{"compound": "Co2Te2ClBr", "space_group": "Pmm2, No. 25", "method": "DFT (LDA)", "largest spin moment on one atom [μB]": 0.000}
{"compound": "V5Ge", "space_group": "Cmmm, No. 65", "method": "MACE-MPA-0 (machine-learned potential)", "bulk modulus [GPa]": 167}
{"compound": "Cs3IrF6", "space_group": "C2/m", "system": "neutral O interstitial, 30-atom cell, from the pure elements", "method": "SevenNet-l3i5 (machine-learned potential)", "defect formation energy [eV]": -0.45}
{"compound": "TaWV2S8", "space_group": "P3m1, No. 156", "system": "neutral vacancy on the S sublattice (site 4 of 8), calculated in a cell of 36 atoms", "method": "PBEsol+DMFT", "largest lasting moment of a d shell in the paramagnet [μB]": 0.516, "largest instantaneous moment of a d shell [μB]": 1.820}
{"compound": "Hf3W3C4Si2", "space_group": "P3m1, No. 156", "system": "substitutional Nb impurity at the Hf site (site 2 of 3), x_Nb = 11.1%", "method": "DFT-r2SCAN", "remark": "doubtful: the cells may differ in a second way, such as a distortion that only some of them made, so their differences needn't come from the stated change", "density of states within about 0.4 eV of the Fermi level [states/eV per atom]": 0.351}
{"compound": "Mg3Pt3Al2", "space_group": "P63/mcm", "system": "Pb substituting for Mg, 1 in 12", "method": "DFT-r2SCAN", "density of states within about 0.4 eV of the Fermi level [states/eV per atom]": 0.308}
{"compound": "La2OS2", "system": "(010) thin film, around 8 Å in thickness, indices relative to the ordered structure's axes, outermost S exchanged for Te", "method": "HISS", "electron affinity [eV]": 3.37}
{"compound": "ZrSSe", "space_group": "Pm, No. 6", "method": "RS-DDH", "calculated widest gap near the Fermi level [eV]": 0.970, "calculated gap between filled and empty levels [eV]": 0.970, "lab value": "ZrSSe (alloy, P-3m1): band gap = 1.32 eV (optical absorption)"}